First-principles data

| Crystal | Space group | Theory | V/N [Å³/atom] | observed |
|---|---|---|---|---|
| CaMg5AlIn | C2/c | r2SCAN | 23.5 | - |
| MoWVReS8 | Cm | rVV10 | 18.2 | - |
| Rh4PdPt3O8 | R-3m | PBEsol | 11.7 | - |
| HfSn2S2Se4 | C2/m | r²SCAN+D3(BJ) | 25.2 | - |
| Ba3P2O2Se6 | P-3m1 | MS1 | 28.9 | - |
| orthorhombic perovskite BaHfS3 | - | PBEsol | 24.0 | - |
| RuTlOCl4 | C2/m | r²SCAN+rVV10 | 20.9 | - |
| Ta2SnO6 | C2/m | r²SCAN+rVV10 | 14.3 | Ta2SnO6 (Cc): volume 12.85 Å³/atom (diffraction) |